DFT results

Crystal  Space group  System  experiment  Functional  Result
MgPb2N6C6O6  R-3  -  -  HSE  calculated smallest direct gap 5.069 eV
Al2B3N5  R3m  at 10 GPa  -  evGW0@PBEsol  calculated smallest direct gap 5.321 eV
YCdCsF6  P312  same cell size and shape as RbCdYF6  -  HSE  calculated smallest direct gap 7.253 eV
B3PAsSb  Imm2  -  -  GGA-PBEsol  calculated smallest direct gap 0.472 eV
AlHgSI  P3m1  -  -  WC  calculated smallest direct gap 0.356 eV
BiO2  C2/c  -1.6% [100] uniaxial strain  unstrained BiO2 (monoclinic, C2/c): optical gap = 2.0 eV (powder, UV-Vis diffuse reflectance)  DD-RSH-CAM  calculated smallest direct gap 2.975 eV
Rb2ScO6Cl  Fm-3m  -  -  HSE  calculated smallest direct gap 2.206 eV
InGa3P3As  Amm2  -  -  HSE  calculated smallest direct gap 1.716 eV
wurtzite CdS  -  uniaxially strained by +2% along [0001], zero transverse strain  unstrained CdS (P63mc): band gap = 2.58 eV (at 1.3 K)  B3PW91  calculated smallest direct gap 2.424 eV
Ga2In4P3As3  P3m1  -  -  GW (G0W0 from HSE06)  calculated smallest direct gap 0.989 eV
Zn6Hg2S5Se3  P3m1  -  -  RS-DDH  calculated smallest direct gap 0.931 eV
ZnHgSe2  P63mc  -  -  r²SCAN  calculated smallest direct gap 0.230 eV
Bi2Ca2Ba  P-3m1  -  -  DFT-LDA  calculated smallest direct gap 1.102 eV
SnSiO4  I-4  -3.6% uniaxial strain along [100]  -  HSE  calculated smallest direct gap 5.455 eV; energy relative to the unstrained cell 3.537 meV/atom
AlGa2TlAs4  I-42m  -  -  HSE  calculated smallest direct gap 0.911 eV; hole mass (harmonic mean over directions) 0.125 m_e; shear modulus (Hill average) 39.68 GPa; Young's modulus (Hill average) 99.18 GPa; elastic constant C11 101.8 GPa; elastic constant C12 47.41 GPa
Ca3SiO5  P-43m  on the lattice of Ca3GeO5  -  HSE  calculated smallest direct gap 4.730 eV
BaAg2S2  I41/amd  -  -  DFT-LDA  calculated smallest direct gap 1.989 eV
Ruddlesden-Popper SnBa2O4  -  uniaxially strained by +2% along [110], zero transverse strain  -  r²SCANh+SOC  calculated smallest direct gap 4.425 eV
Ga4InP2As3  R3m  under an applied pressure of 3 GPa  -  DD-r²SCANH  calculated smallest direct gap 1.721 eV
Al2GaPAs2  P3m1  -  -  GGA-PBEsol  calculated smallest direct gap 1.323 eV
tetragonal BaO2  -  +1.5% shear deformation between [001] and [110]  -  HSE  calculated smallest direct gap 3.798 eV; energy relative to the unstrained cell 0.333 meV/atom; shear stress 0.502 GPa
HfPbO3  R3m  -0.75% isotropic strain within the (0001) plane  unstrained HfPbO3 (perovskite, Pbam): band gap = 3.4 eV (optical measurement)  HSE  calculated smallest direct gap 4.157 eV; energy relative to the unstrained cell 1.713 meV/atom; mean in-plane stress, positive in tension -2.337 GPa
LiMg2GaS4  I-42m  -  -  SG4  calculated smallest direct gap 3.153 eV
NbTaMg4N6  Cm  +1.6% isotropic strain within the (100) plane  -  r²SCANh  calculated smallest direct gap 4.038 eV
Zn2HgSeTe2  Imm2  -  -  HISS  calculated smallest direct gap 1.448 eV; hole mass (harmonic mean over directions) 0.223 m_e; shear modulus (Hill average) 23.55 GPa; Young's modulus (Hill average) 61.61 GPa; Poisson's ratio (Hill average) 0.308; longitudinal speed of sound in a polycrystal 3.620 km/s
AlGa2In2As5  I-4m2  -  -  HSE  calculated smallest direct gap 1.065 eV
AlTlSSe  Pm  -  -  r²SCAN+D3(BJ)  calculated smallest direct gap 0.430 eV
SnGeO4  Cmmm  +3% biaxial strain in the (001) plane  -  PBEsol+SOC  calculated smallest direct gap 0.744 eV
KRbS  F-43m  -  -  DD-RSH-CAM  calculated smallest direct gap 4.782 eV
LT-PtTiGe  -  +1.6% isotropic strain within the (001) plane  -  QSGW  calculated smallest direct gap 2.278 eV
TlKH2Br4  I422  -  -  B3LYP  calculated smallest direct gap 4.909 eV; shear modulus (Hill average) 4.52 GPa; Young's modulus (Hill average) 11.93 GPa; elastic constant C11 19.39 GPa; elastic constant C12 13.11 GPa; elastic constant C13 5.59 GPa
MgLiSeI  R3m  -  -  GGA-PBEsol  calculated smallest direct gap 2.909 eV